Simulation summary

formula  symmetry  case  method  remark  result  expt.
AgFeZr2F11 (silver iron zirconium fluoride)  C2/m  Sb-for-Zr substitution (Sb_Zr), 1 in 4  r²SCAN+rVV10  -  net spin magnetisation per cell 9 Bohr magnetons; largest on-site spin moment 3.926 Bohr magnetons  -
Nb2MoSiGe  Pmc2_1  -  PBEsol  -  polycrystalline longitudinal sound velocity 6.660 km s⁻¹; transverse wave speed cT in a polycrystalline solid 3.758 km s⁻¹; ΘD (elastic) 499.1 K  -
SrIr2Zn  R-3m  Ni substituting for Ir, 1 in 16  PBEsol+DMFT  -  largest persistent d-electron local moment in the paramagnet 0.080 Bohr magnetons; instantaneous d-shell moment (maximum over sites) 0.954 Bohr magnetons  -
LaO2 (lanthanum oxide)  Amm2  (010) face, 5.6 Å film  LDA  -  valence band maximum below the vacuum level 5.0 eV  -
RhSi2 (rhodium silicide)  Cmce  -  r²SCAN+D3(BJ)  doubtful  average DOS within approximately ±0.4 eV of the Fermi level 0.298 states/eV per atom  -
YTiGe (yttrium titanium germanide)  I4/mmm  neutral Ti on the Y site (Ti_Y), 30-atom cell, from the pure elements  r2SCAN  -  defect formation energy 1.1 eV  -
FeGa4  Im-3m  -  MS-B86bl  -  average DOS within approximately ±0.4 eV of the Fermi level 0.394 states/eV per atom; spin polarisation in the vicinity of the Fermi level 39.14 %; largest on-site spin moment 1.582 Bohr magnetons  -
cesium uranyl chloride  C2/m  N-for-O substitution (N_O), 25% N  PBEsol+U+D4  doubtful: differences from other cells or methods may come from unequal k-meshes, smearings or other settings  largest on-site spin moment 0.353 Bohr magnetons  -
TiSn3S8  P2/m  sheet, 1 layer  N12-SX  -  computed Eg (direct) 1.974 eV  -
ordered Sn0.6Ge0.4  Imma  -  SOGGA  -  average DOS within approximately ±0.4 eV of the Fermi level 0.138 states/eV per atom  -
LaGa3Al intermetallic  I4mm  (100) face, 9.0 Å film  PBEsol  -  work function 3.9 eV  -
Fe2Al3Si (iron aluminum silicide)  Fd-3m  Ga-for-Si substitution (Ga_Si), 1 in 4  AM05  -  average DOS within approximately ±0.4 eV of the Fermi level 0.609 states/eV per atom  -
Ti2ZnN  Cmcm  (001) surface, 4.1 Å film  MS-B86bl  doubtful: it includes the strain energy of another functional's geometry  specific surface energy 1.6 J/m²  -
CaAgCuSi2 (calcium silver copper silicide)  I-4m2  (100) face, 6.2 Å film  HSE06  -  average DOS within approximately ±0.2 eV of the Fermi level 0.244 states/eV per atom  -
RbInBiH (rubidium indium bismuth hydride)  R3m  Ge-for-Bi substitution (Ge_Bi), 1 in 8  MACE-MPA-0 (machine-learned potential)  -  substitution energy 0.5 eV  -
monoclinic fergusonite lutetium niobate  -  Ca-for-Lu substitution (Ca_Lu), 1 in 4  MACE-MPA-0+D3(BJ) (machine-learned potential)  -  substitution energy 3.3 eV  -
ordered In0.5Ga0.5Sb (110) surface  Pmc2_1  11.6 Å film  HSE06  -  conduction band minimum below the vacuum level 3.8 eV  -
Hf3MoRu2 intermetallic  -  thin (110)-oriented layer, about 11 Å thick, with Fe for the outermost Ru  PBEsol  -  work function 4.3 eV  -
ZrSnGe2Si4O16  Cm  -  MS2  doubtful: it includes the strain energy of another functional's geometry  SnGeSi2O8–ZrGeSi2O8 mixing energy (Pm endmembers as reference) 4.369 meV per atom  -
Rb2LiVS4 (rubidium lithium vanadium sulfide)  Fddd  -  CHGNet 0.3.0+D3(BJ) (machine-learned potential)  -  atomic volume 26 A^3/atom  volume = 27.53 Å³/atom (diffraction)
Sc3Te4 (scandium telluride)  Cmmm  La-for-Sc substitution (La_Sc) (site 1 of 2), 1 in 12  PBEsol  -  average DOS within approximately ±0.4 eV of the Fermi level 0.378 states/eV per atom  -
AuCuGa2O4 (gold copper gallium oxide)  P-6m2  -  HISS+SOC  -  effective mass of electrons 0.50 m_e  -
chalcopyrite silver aluminum telluride  -  Na-for-Ag substitution (Na_Ag), 1 in 8  HSE06  -  substitution energy -1.1 eV  -
Zr4TaC4 (zirconium tantalum carbide)  I4/m  (100) face, 14.5 Å film  r2SCAN  -  specific surface energy 2.4 J/m²  -
Ta5Ru intermetallic  C2/m  (100) face, 9.7 Å film  PBEsol  -  specific surface energy 3.4 J/m²  -
La4IrO7  C2/m  Ba substituting for La (8-fold site), 1 in 12  HSE06  -  substitution energy 3.3 eV  -
Ti3Rh intermetallic  Cmcm  -  PET-OMAD-S (machine-learned potential)  -  atomic volume 15 A^3/atom  -
Sc2Rh5GaB2 (scandium rhodium gallium boride)  P4/mbm  C-for-B substitution (C_B), 1 in 8  PET-MAD-S 1.6 (machine-learned potential)  -  substitution energy 2.1 eV  -
HfTiRh6In4 intermetallic  Amm2  -  BLYP  doubtful: it includes the strain energy of another functional's geometry  formation enthalpy -0.5 eV per atom  -
NbPdCu4 intermetallic  F-43m  neutral Pd vacancy (V_Pd), 24-atom cell, from the pure elements  HSE06  doubtful: it includes the strain energy of another functional's geometry  defect formation energy 3.6 eV  -
Ti2W5  R-3m  Ta substituting for W (next to 6 Ti and 8 W), 20% Ta  r²SCAN+SOC  -  average DOS within approximately ±0.4 eV of the Fermi level 0.940 states/eV per atom  -
CuTe2Se2  C2/c  -  PBEsol  -  atomic volume 25 A^3/atom  -